First-principles data

r2SCAN meta-GGA predicts that IrCu3Al4 (#229) has a net spin moment of 0.0 μB/atom.

DFT-LDA predicts that Heusler Co2NbAl has a net spin moment of 0.4 μB/atom. Experimentally, it has a saturation moment per atom of 0.3375 μB.

r2SCAN meta-GGA predicts that Li2CuF4 (#12) has a net spin moment of 0.0 μB/atom.

HSE06 hybrid DFT predicts that Li6NICl2 (#12) has a net spin moment of 0.0 μB/atom.

DFT (PBE) predicts that CeTc4P2 (#65) has a net spin moment of 0.0 μB/atom.

r2SCAN meta-GGA predicts that CsRb2ScTa2O8 (#164) has a net spin moment of 0.0 μB/atom.

DFT (PBEsol) predicts that KBaCu4O4 (#119) (remark: the magnetic order is undecided) has a net spin moment of 0.1 μB/atom.

r2SCAN meta-GGA predicts that RbReF5 (#12) has a net spin moment of 0.0 μB/atom.

r2SCAN meta-GGA gives Ni2Zn2Ge (#139) a net spin moment of 0.0 μB/atom.

r2SCAN meta-GGA gives LiMg2In (#225) a net spin moment of 0.0 μB/atom.

r2SCAN meta-GGA gives antifluorite Ir2P a net spin moment of 0.0 μB/atom.

r2SCAN+U+rVV10 gives VMoCl6 (#43) a net spin moment of 0.6 μB/atom.

r2SCAN+rVV10 gives IrSiTe3 (#148) a net spin moment of 0.0 μB/atom.

r2SCAN meta-GGA predicts that Hf3Ni2Os3B2 (#55) has a net spin moment of 0.0 μB/atom.

HSE06 hybrid DFT gives Mn2TlSbTe (#107) a net spin moment of 0.0 μB/atom.

r2SCAN meta-GGA predicts that Mg2GeTeBr4 (#164) has a net spin moment of 0.0 μB/atom.